{"formula": "thortveitite-type YDS", "case": "Al_Si defect, 1 in 6", "xc": "DFT-PBEsol", "calculated widest gap near the Fermi level [eV]": 4.707, "calculated gap between filled and empty levels [eV]": 0.037}
{"formula": "ordered In0.5Ga0.5N", "sg": "P3m1, no. 156", "case": "neutral V_N defect (next to 1 Ga and 3 In), 36-atom cell", "xc": "DFT-PBEsol", "calculated widest gap near the Fermi level [eV]": 1.131, "calculated gap between filled and empty levels [eV]": 0.000, "measured": "In0.5Ga0.5N (alloy, wurtzite, P63mc): band gap 1.75 eV (film, 295 K, optical absorption)"}
{"formula": "ordered W0.5Mo0.5SSe", "sg": "Cm, no. 8", "case": "Te_S defect (next to 1 Mo and 2 W), 1 in 12", "xc": "r2SCAN+D3(BJ)-ATM", "calculated widest gap near the Fermi level [eV]": 1.014, "calculated gap between filled and empty levels [eV]": 1.014, "measured": "W0.5Mo0.5SSe (alloy, P63/mmc): optical gap 1.74 eV (nanostructure, UV-Vis absorbance)"}
{"formula": "LuScSi2O7", "sg": "C2, no. 5", "case": "neutral V_O defect (site 1 of 4), 33-atom cell", "xc": "DFT-HSE06", "calculated widest gap near the Fermi level [eV]": 4.319, "calculated gap between filled and empty levels [eV]": 4.319}